First-principles data

r2SCAN gives the (11-20) surface of Co2Ga3 in P-3m1 an E_vac − EF of 4.53 eV.
Measurements on Mo3Ni2O8 (P63mc) find a band gap of 1.7 eV (polar hexagonal A2Mo3O8 (kamiokite type), single crystal, optical transmittance). r2SCAN+U predicts that Mo3Ni2O8 in P6_3mc, No. 186 has a calculated Eg (direct) of 2.28 eV and a calculated Eg^SOC of 2.24 eV.
r2SCAN predicts that Au2Ni4Si7 in P-4m2, No. 115 has an atomic volume of 14.2 A^3/atom.
r2SCAN gives Co3Ga2Ge2 in Immm a modulus of elasticity in shear of 76 GPa and a Young's modulus E of 196 GPa.
r2SCAN gives Ti3SbN in Cmcm, No. 63 a bulk modulus of 152 GPa.
r2SCAN gives β-Ga2Se3 a total magnetic moment per atom of 0.00 Bohr magnetons per atom.
When BN (phase not stated) is measured, the band gap is 6.0 eV (indirect). HSE06, without spin-orbit coupling gives w-BN a calculated absorber band gap in the cell of 6.53 eV.
r2SCAN gives YPrO3 in Pnma, No. 62 a high-frequency dielectric constant ε∞ (r2SCAN) of 4.22.